Compound  Space group  Case  Functional  Remark  Result  lab value
AlCoTa  Imma, #74  -  PBEsol  without LO-TO splitting  highest phonon wavenumber at q = 0 (without LO–TO splitting) 540 cm-1  -
Mg2Cd4SeSTe4  C2  -  MS1  -  computed bandgap energy 0.78 eV  -
BaO<sub>8</sub>Sb<sub>2</sub>Zr  P-3m1, #164  -  PBEsol  without LO-TO splitting  highest phonon wavenumber at q = 0 (without LO–TO splitting) 910 cm-1  -
aluminium vanadate  F-43m, #216  at 3 GPa  HSE06  -  computed bandgap energy 5.14 eV  -
ordered Si<sub>0.25</sub>Ge<sub>0.75</sub>O<sub>2</sub>  P-4, #81  +2.4% biaxial strain in the (001) plane, other dimensions held  HSE06  -  computed bandgap energy 6.08 eV  -
Ca<sub>2</sub>Cl<sub>2</sub>HgO<sub>2</sub>  C2/m, #12  -  MACE-MPA-0+D3(BJ) (machine-learned potential)  -  volume 20.7 Å3/atom  -
FeGaGe  F-43m  -  SCAN  -  formation energy from the elements 0.16 eV/atom  -
LaAuCo2  R3m  -  BLYP  -  near-Fermi-level density of states (DOS, window half-width ≈ 0.2 eV) 0.651 states/eV per atom; average v<sub>F</sub> 2.620 10⁵ m/s; spin polarization around the Fermi energy -34.99 %; highest spin moment of any atom 1.455 μ_B  -
CrZr<sub>5</sub>  P4/mmm, #123  -  AM05  -  net magnetization 0.36 μ_B/atom  -
BiMg<sub>2</sub>Rb<sub>2</sub>Sb  P4mm, #99  -  r²SCAN  -  formation energy from the elements -0.67 eV/atom  -
Y3Si2N3O4  I-4m2  -  r²SCAN  -  density ρ 5.661 g cm⁻³; mean nearest-neighbour distance 2.003 Å; lattice parameter along the a axis 3.550 Å; c 19.97 Å; mean distance between the Y site and its first-shell neighbors 2.522 Å  -
BrClILi<sub>3</sub>  Cc, #9  -0.75% biaxial strain in the (100) plane  HSE06  -  computed bandgap energy 5.48 eV  -
aluminum selenide  R-3c, #167  on the lattice of Cr2Se3  LDA  -  computed direct band gap 1.440 eV  unstrained Al2Se3 (defect wurtzite, P63mc): band gap 3.1 eV (300 K)
Pb<sub>5</sub>Si<sub>2</sub>Sn  Amm2, #38  -  r²SCAN  -  near-Fermi-level density of states (DOS, window half-width ≈ 0.2 eV) 0.182 states/eV per atom  -
AuRhS<sub>2</sub>  R-3m, #166  -  WC  -  harmonic mean of the directional hole effective masses 0.881 m₀  -
As<sub>2</sub>Ba  C2/c, #15  -  PET-MAD-S 1.6 (machine-learned potential)  doubtful: it relaxed to a cell whose proportions differ from the given one's by over 8%  lowest Γ-point phonon frequency excluding acoustic modes (imaginary reported as negative) 71.20 cm-1  -
SnSbO2I  I4mm  -  mTASK  -  m<sub>e</sub>* 0.33 m₀  -
BaIr<sub>2</sub>Ru  R3m, #160  on the lattice of BaIr2Ni  r²SCAN  -  lowest Γ-point phonon frequency excluding acoustic modes (imaginary reported as negative) 53.49 cm-1  -
NiRu  R-3m, #166  -  r²SCAN  -  lowest Γ-point phonon frequency excluding acoustic modes (imaginary reported as negative) 139.6 cm-1  -
Nb<sub>2</sub>S<sub>6</sub>Ta  Cm, #8  -  HSE06+D3(BJ)  -  formation energy from the elements -1.27 eV/atom  -
PbO  Pnma  -1% biaxial strain in the (100) plane  rVV10  -  volume 19.3 Å3/atom  unstrained PbO (P4/nmm): volume 19.88 Å³/atom (300 K, diffraction)
strontium orthosilicate  I4/mmm, #139  -  HSE06  -  formation energy from the elements -2.92 eV/atom  Sr2SiO4 (phase not stated): formation enthalpy -2304.5 kJ/mol (298 K)
TiNiSi4  R-3m  -1.5% uniaxial strain along [11-20]  r²SCAN  -  lowest Γ-point phonon frequency excluding acoustic modes (imaginary reported as negative) 154.8 cm-1  -
chalcopyrite ZnGeSb2  I-42d  -  rev-vdW-DF2  -  volume 29.9 Å3/atom  -
greenockite (cadmium sulphide)  -  -1.5% uniaxial strain along [1-100]  optB86b-vdW  -  lowest Γ-point phonon frequency excluding acoustic modes (imaginary reported as negative) 39.26 cm-1  -
Ge<sub>2</sub>HfNi<sub>2</sub>  I4/mmm, #139  -  HSE06  -  formation energy from the elements -0.54 eV/atom  -
hexagonal dicobalt germanide  -  -  LDA  -  near-Fermi-level density of states (DOS, window half-width ≈ 0.2 eV) 1.085 states/eV per atom  -
As<sub>2</sub>BeMgP<sub>2</sub>PbSn  P1, #1  -  PBEsol+D3  doubtful: it includes the strain energy of another functional's geometry  enthalpy of mixing ΔH<sub>mix</sub> from the P1 end members MgBeSn<sub>2</sub>P<sub>2</sub>As<sub>2</sub> and MgBePb<sub>2</sub>P<sub>2</sub>As<sub>2</sub> -5.529 meV per atom  -
Ta<sub>3</sub>Te  Pm-3n, #223  -  r²SCAN  -  density ρ 15.20 g cm⁻³; mean nearest-neighbour distance 2.714 Å; lattice parameter along the a axis 5.272 Å; average of the 14 shortest interatomic distances from the Ta site 3.063 Å  -
AgAuCdS<sub>4</sub>Si  I-4, #82  -  mBJ  -  harmonic mean of the directional hole effective masses 1.125 m₀  -
CdPbSSe  P-6m2, #187  -  PBEsol  -  volume 24.1 Å3/atom  -
InSn  P-6m2  -  HSE06  -  near-Fermi-level density of states (DOS, window half-width ≈ 0.2 eV) 0.442 states/eV per atom; average v<sub>F</sub> 12.80 10⁵ m/s  -